First-principles data

evGW0 predicts that wolframite InTaO4 (space group P2/c) has a computed band gap Eg of 5.96 eV.
BEEF-vdW, on RPBE's structures predicts that a (0 1 0)-oriented surface of CrB-type niobium monoboride has an E_ads(H) from BEEF-vdW of -0.82 eV, an OH adsorption energy (BEEF-vdW) of -1.82 eV and a ΔΔE_ads(H − OH) from DFT with BEEF-vdW of 1.00 eV.
r2SCAN meta-GGA predicts that the (100) surface of Sc3ZrN3 (space group I-43m) has a r2SCAN energy change on adsorption of H2 without dissociation of -0.11 eV.
the study of doping limits (r2SCAN+rVV10, against HSE06's band edges) gives ZrSn2Se4 (space group Pbam) an n-type doping limit below the CBM of 0.182 eV and a Fermi-level limit for hole doping, measured upward from the top of the valence band of -0.41 eV.
an independent-particle absorption spectrum (r2SCAN, shifted to HSE06's gap) predicts that orthorhombic PtGeS (space group No. 29) (gap: HSE06, wavelength: 589, thickness: 500) has a computed absorption onset relative to the band gap of 0.59 eV, a refractive index n (λ = 589 nm) of 5.04 and a refractive-index anisotropy at 589 nm of 0.192.
the study of a defect (r2SCAN+rVV10, against HSE06's band edges) predicts that a nickel substitutional on copper in monoclinic Cu2Ga2Te3S (space group No. 5) has a defect formation energy for a midgap Fermi level, minimized over the allowed atomic chemical potentials of 0.57 eV.
r2SCAN meta-GGA predicts that rhombohedral Ca2Pd6Sb (space group No. 166) has an incompressibility of 107 GPa.
r2SCAN meta-GGA gives a (1 0 0)-oriented surface of monoclinic RhBiSb (space group No. 14) a WF of 4.46 eV.
r2SCAN meta-GGA predicts that a (1 1 0)-oriented surface of orthorhombic TmPt3Si2 (space group No. 74) has a surface energy σ of 1.10 J/m^2.
r2SCAN (on a learned potential's structures, which DFT didn't relax again where its forces were small, with any size correction from that potential's own relaxations) gives Ruddlesden–Popper Ba3Zr2O7 an Em(V_O) along the lowest-barrier path of 0.74 eV.
r2SCAN meta-GGA predicts that tetragonal FeAl5 (space group No. 140) has a density of 3.37 g/cm^3, an energy relative to competing phases of 53 meV/atom, a cohesive energy (E_coh) of 3.87 eV atom⁻¹ and a DOS at EF of 0.32 per eV per atom.
r2SCAN meta-GGA gives orthorhombic CeIrCu (space group No. 74) a mean atomic volume of 17.4 Å³/atom.
r2SCAN meta-GGA predicts that ScMn2Al5 (space group I4/mmm) has a largest local moment of 3.10 μB, a μ_0M_s of 0.00 T, an absolute DOS spin polarization at EF of 0.00 % and an energy change from FM to the most stable non-FM ordering of -13 meV per magnetic atom.
r2SCAN+rVV10 gives monoclinic Ir2SbO6 (space group No. 12) a density of 10.29 g/cm^3, an energy relative to competing phases of 166 meV/atom and a cohesive energy (E_coh) of 4.91 eV atom⁻¹.
r2SCAN meta-GGA predicts that a (1 1 0)-oriented surface of tetragonal ScIr2In (space group No. 123) has a surface energy σ of 2.08 J/m^2.
the study of a defect (r2SCAN+rVV10, against HSE06's band edges) predicts that an interstitial aluminum atom in monoclinic Ag2CdSnSe2S2 (space group No. 5) has a defect formation energy for a midgap Fermi level, minimized over the allowed atomic chemical potentials of 2.82 eV and an interstitial E_f at EF = Eg/2 (elemental chemical potential) of -0.04 eV.
r2SCAN meta-GGA gives monoclinic CaSnGeO5 (space group No. 15) a heat of formation of -2.29 eV atom⁻¹.
r2SCAN+rVV10 gives a (1 0 3)-oriented surface of tetragonal Ni2Te (space group No. 129) (spin polarization neglected) (remark: perhaps lowered by a distortion) a surface energy σ of 0.65 J/m^2.
r2SCAN+rVV10 gives tetragonal TbMgSb (space group No. 129) an incompressibility of 49 GPa.
the single-layer tool (HSE06, on r2SCAN+D4's structure) predicts that trigonal HfSeS (space group No. 156) has a HSE06 band gap of the free-standing monolayer of 1.60 eV.
a search for surface states (r2SCAN+rVV10) predicts that chalcopyrite AGSe (space group No. 122) (remark: may differ on a face or cut of like energy) has a semilocal-DFT surface bandgap of 0.84 eV.
r2SCAN meta-GGA predicts that tetragonal La2Ir4ZnGe3 (space group No. 115) has a density of 11.86 g/cm^3, an energy relative to competing phases of -9 meV/atom, a cohesive energy (E_coh) of 5.77 eV atom⁻¹ and a DOS at EF of 0.61 per eV per atom.
HSE06 hybrid DFT gives monoclinic Ba2CrO4 (space group No. 14) a mean atomic volume of 17.1 Å³/atom. Measurements on Ba2CrO4 (Pna21) find a volume of 16.76 Å³/atom (diffraction).
r2SCAN meta-GGA gives cubic TaNb6Sb (space group No. 200) a heat of formation of -0.20 eV atom⁻¹.
r2SCAN meta-GGA gives ruthenarsenite (ruthenium arsenide) a shear modulus G of 85 GPa and a Young modulus of 222 GPa.
an optimally tuned hybrid (PBE-based) predicts that monoclinic SrGe3S4 (space group No. 6) has an optimally tuned short-range exact-exchange fraction of 23.8 % and a quadratic spread of the Wannier function used to tune the functional of 2.30 Å².
HSE06 hybrid DFT predicts that trigonal CaZn2N2 (space group No. 164) has a heat of formation of -0.40 eV atom⁻¹.
GGA-PBEsol gives a (3 0 1)-oriented surface of tetragonal Ta8W (space group No. 139) a surface energy σ of 2.70 J/m^2.
r2SCAN meta-GGA gives a neutral silicon monovacancy in zircon-type ZrSiO4 (at the Si-rich extreme) a defect formation energy of 13.54 eV.
r2SCAN meta-GGA predicts that the (0001) surface of LuNiP (space group P63/mmc) (no spin) has a surface energy σ of 2.07 J/m^2.
r2SCAN meta-GGA predicts that orthorhombic Sr2TaO3N (space group No. 71) has a heat of formation of -2.75 eV atom⁻¹.
r2SCAN meta-GGA gives hexagonal CaPt6Ga4 (space group No. 187) an incompressibility of 171 GPa.